First-principles data

Q: What does r2SCAN give for Y3Sc5Ni8 (space group Pm-3m)?
A: The volume is 17 Å³/atom.

Q: What does r²SCAN+U give for PrCuO3 (space group Pnma)?
A: The volume is 13 Å³/atom.

Q: What does r2SCAN give for V2AuGe (space group P4)?
A: The volume is 15 Å³/atom.

Task: estimate the PBEsol result for Bi3Os3O11 (space group Pn-3).
Answer: volume 12 Å³/atom

Task: estimate the r2SCAN result for AlPO4 (space group Cm).
Answer: volume 16 Å³/atom
Experimentally, AlPO4 (P3121) has a volume of 12.89 Å³/atom (diffraction).

Q: What does r2SCAN give for NiPt (space group P6_3/mmc)?
A: The volume is 13 Å³/atom.

Task: estimate the r2SCAN result for BaLa5Ir3 (space group P2_1/m).
Answer: volume 34 Å³/atom

Q: What does r²SCAN+rVV10 give for Bi4O2(SO4)S3 (space group P-1)?
A: The volume is 18 Å³/atom.

Q: What does r2SCAN give for Sr3PtC2 (space group R-3m)?
A: The volume is 22 Å³/atom.

Task: estimate the r2SCAN result for Nb3Mo2C (space group P2_1/m).
Answer: volume 15 Å³/atom

Q: What does r²SCAN+U+rVV10 give for Ga2VO4 (space group Imma)?
A: The volume is 10 Å³/atom.

Task: estimate the r2SCAN result for MnAu6Zn (space group C2/m).
Answer: volume 17 Å³/atom

Task: estimate the r2SCAN result for CaZrSe3 (space group P6/mmm).
Answer: volume 34 Å³/atom

Q: What does r²SCAN+rVV10 give for NbCuAu3As2 (space group P-6) (no spin)?
A: The volume is 18 Å³/atom.

Q: What does r²SCAN+U give for FeO (space group I4_1/acd)?
A: The volume is 12 Å³/atom.
Experiment gives FeO (R-3m) a volume of 10.07 Å³/atom (8 K, diffraction).

Q: What does r2SCAN give for Fe2Co4GaSi (space group P4/mmm)?
A: The volume is 11 Å³/atom.